Task: estimate the HSE result for Cu_Ga in α-Ga₂O₃ [R3̄c] (substituted fraction x = 1/16) (remark: doubtful).
Answer: calculated width of the largest electronic gap close to EF 2.939 eV
As measured, undoped Ga2O3 (α, corundum, R-3c) has a band gap of 5.1 eV.

Q: What does DFT-LDA give for Sn substituting for Sb in double perovskite Ba2YSbO6 [Fm-3m] (1 in 4)?
A: The calculated width of the largest electronic gap close to EF is 3.661 eV and the calculated energy gap between occupied and unoccupied states is 0.000 eV.

Q: What does rVV10 give for AlSeI [C2/m]?
A: The calculated width of the largest electronic gap close to EF is 1.643 eV and the calculated energy gap between occupied and unoccupied states is 1.643 eV.

Q: What does SCAN+rVV10 give for Zn₃HgS₄ [Pm]?
A: The calculated width of the largest electronic gap close to EF is 1.437 eV and the calculated energy gap between occupied and unoccupied states is 1.437 eV.

Task: estimate the r²SCAN result for Zn substituting for Li in FrLiWO4 [I-4] (1 in 4).
Answer: calculated width of the largest electronic gap close to EF 4.791 eV and calculated energy gap between occupied and unoccupied states 0.000 eV

Q: What does HSE give for H_O (site 2 of 3) in CaSeO₃ [P2₁/c] (substituted fraction x = 1/24)?
A: The calculated width of the largest electronic gap close to EF is 2.067 eV, the calculated energy gap between occupied and unoccupied states is 1.872 eV, the total spin moment per cell is 1 Bohr magnetons and the maximum local spin moment is 0.227 Bohr magnetons.

Q: What does AM05 give for v_Hg× (site 4 of 4) in Zn₃Hg₄MgS₈ [P3m1] (calculated in a cell of 48 atoms)?
A: The calculated width of the largest electronic gap close to EF is 0.465 eV and the calculated energy gap between occupied and unoccupied states is 0.000 eV.

Q: What does HSEsol give for Tl_Zn in ZnN₆ [C2] (substituted fraction x = 1/4) (remark: doubtful: the cell isn't fully relaxed)?
A: The calculated width of the largest electronic gap close to EF is 2.684 eV, the calculated energy gap between occupied and unoccupied states is 0.840 eV, the total spin moment per cell is 1 Bohr magnetons and the maximum local spin moment is 0.209 Bohr magnetons.

Q: What does HSE give for ThS₂ [Fm3̄m]?
A: The calculated width of the largest electronic gap close to EF is 3.348 eV and the calculated energy gap between occupied and unoccupied states is 3.348 eV.

Task: estimate the r²SCAN0 result for Ga_Se (site 1 of 2) in SeS₂ [P1] (substituted fraction x = 1/12) (remark: doubtful).
Answer: calculated width of the largest electronic gap close to EF 1.991 eV and calculated energy gap between occupied and unoccupied states 1.991 eV

Q: What does DSH give for Zn₅CdO₆ [C2/m]?
A: The calculated width of the largest electronic gap close to EF is 2.987 eV and the calculated energy gap between occupied and unoccupied states is 2.987 eV.

Q: What does B1WC give for Fr₂PoCl₄Br₂ [I4/mmm]?
A: The calculated width of the largest electronic gap close to EF is 3.825 eV and the calculated energy gap between occupied and unoccupied states is 3.825 eV.

Task: estimate the r²SCAN-L result for MnCa₃N₃ [Cmcm].
Answer: calculated width of the largest electronic gap close to EF 0.268 eV and calculated energy gap between occupied and unoccupied states 0.268 eV

Q: What does HSE give for v_P× (site 1 of 5) in Ga₅InP₅As [Cm] (calculated in a cell of 36 atoms)?
A: The calculated width of the largest electronic gap close to EF is 0.484 eV and the calculated energy gap between occupied and unoccupied states is 0.000 eV.

Task: estimate the N12 result for As_Se in Zn₇S₄Se₃ [R3] (substituted fraction x = 1/6).
Answer: calculated width of the largest electronic gap close to EF 1.805 eV and calculated energy gap between occupied and unoccupied states 0.000 eV

Q: What does r²SCAN+D3(BJ)-ATM give for Cd substituting for Zn (site 1 of 2) in β-ZnP2 [P21/c] (1 in 8)?
A: The calculated width of the largest electronic gap close to EF is 0.825 eV and the calculated energy gap between occupied and unoccupied states is 0.825 eV.
In experiments on undoped ZnP2 (beta, monoclinic, P21/c), the band gap is 1.6 eV (exciton optical spectroscopy).

Task: estimate the vdW-DF-cx result for Ag_Cu in CuAsO₄ [I4̄] (substituted fraction x = 1/4).
Answer: calculated width of the largest electronic gap close to EF 2.207 eV and calculated energy gap between occupied and unoccupied states 0.584 eV

Q: What does PBE0-1/3 give for Ba₄GeBr₄ [C2/m]?
A: The calculated width of the largest electronic gap close to EF is 1.790 eV and the calculated energy gap between occupied and unoccupied states is 1.790 eV.

Task: estimate the HSE result for Ag_Zn in Au₂ZnF₈ [P2₁/c] (substituted fraction x = 1/4) (remark: doubtful).
Answer: calculated width of the largest electronic gap close to EF 2.231 eV

Task: estimate the HSE result for Y substituting for Sb (site 1 of 2) in GeSb2Te4 [R3m] (1 in 8).
Answer: calculated width of the largest electronic gap close to EF 0.501 eV and calculated energy gap between occupied and unoccupied states 0.501 eV

Task: estimate the HSE result for Cd_Zn (site 5 of 5) in Zn₅Mg₂S₇ [R3m] (substituted fraction x = 1/15).
Answer: calculated width of the largest electronic gap close to EF 3.384 eV and calculated energy gap between occupied and unoccupied states 3.384 eV

Q: What does HSE give for a sheet of BiSb2GaSe6?
A: The calculated width of the largest electronic gap close to EF is 1.041 eV and the calculated energy gap between occupied and unoccupied states is 1.041 eV.

Task: estimate the r²SCAN result for v_Hf× in HfMgO₃ [R3̄] (calculated in a cell of 40 atoms).
Answer: calculated width of the largest electronic gap close to EF 4.184 eV and calculated energy gap between occupied and unoccupied states 0.000 eV

Task: estimate the r²SCAN result for Cd substituting for Se (site 2 of 2) in GaSe [P-6m2] (1 in 16).
Answer: calculated width of the largest electronic gap close to EF 0.366 eV and calculated energy gap between occupied and unoccupied states 0.000 eV
Experiment gives undoped GaSe (layered bulk, P-6m2) a band gap of 2.1 eV (photoluminescence).